Calculated properties

formula	space group	case	experiment	method	remark	result
Ba2PbSe6Si	C2	-	-	PBEsol	-	formation energy -0.96 eV per atom
Y10CuAu	I4/mmm	-	-	PBEsol	-	formation energy -0.15 eV per atom
Fe4Al3GaGe4	I4mm	-	-	PBEsol	-	volume 14.0 Å³ per atom
rock-salt CaO	Fm-3m	-	refractive index 1.838 (cubic, at 589 nm, 298 K)	HSE06+BSE	-	refractive index at 589 nm with excitons 1.954
Cl6Cs2LiSc	P-3m1	-	Cl6Cs2LiSc (R-3m): volume 27.66 Å³/atom (diffraction)	PET-OMat-S (machine-learned potential)	-	volume 30.2 Å³ per atom
AsCs2SbZn2	P-6m2	-	-	mBJ	-	electron effective mass 0.12 electron masses
Al4P3Sb	P3m1	-	-	MACE-MPA-0 (machine-learned potential)	-	formation energy -0.46 eV per atom
ordered Sn0.375Si0.625	I-42m	-	-	LDA	-	transverse speed of sound in a polycrystal 3.271 km/s; elastic Debye temperature 370.3 K
Ir2CuAl	P4mm	-	-	r2SCAN	-	resistivity times mean free path, ρλ (in the basal plane) 6.526 10⁻¹⁶ Ω m²; resistivity times mean free path, ρλ (along c) 40.67 10⁻¹⁶ Ω m²
Cr2MnSe4	P-1	-3% biaxial strain in (001), no Poisson relaxation	-	LDA	-	magnetic moment 0.00 μB per atom
BrCsF2	Pnnm	+1.5% (010) biaxial strain	-	PBEsol	without LO-TO splitting	highest zone-center phonon 450 cm⁻¹
Ba10CaLa	I4/mmm	-	-	r2SCAN	-	density 3.580 g/cm³; mean distance to the nearest neighbour 4.226 Å; lattice constant a 6.895 Å; lattice constant c 30.29 Å; mean distance from Ca to its 8 nearest neighbours 4.111 Å; mean distance from La to its 8 nearest neighbours 4.111 Å
ClF6Rb	R-3m	-	-	r2SCAN	-	hole mass (harmonic mean over directions) 4.686 m_e
MgIn2Se4	I-42m	+1.6% biaxial strain in the (110) plane, other dimensions held	-	PET-MAD-S 1.6 (machine-learned potential)	-	energy relative to the unstrained cell 3.409 meV/atom; mean in-plane stress, positive in tension 1.149 GPa
Nb2ReS8Zr	P3m1	-0.8% (0001) biaxial strain	-	vdW-DF	-	density of states within about 0.4 eV of the Fermi level 0.612 states/eV per atom
As2GaIn2Sb	I-4m2	-	-	PET-OMAD-S (machine-learned potential)	-	bulk modulus 49 GPa